DFT results

At the r²SCAN+rVV10 level, NaMnSb (Cmcm) shows a largest atomic magnetic moment of 4.13 μ_B, a spontaneous magnetization of 0.00 T and a min(E_non-FM) − E_FM of -325 meV per magnetic atom. As measured, NaMnSb (P4/nmm) has an ordered moment of 4.08 μB (for Mn, at 24 K, by neutron diffraction).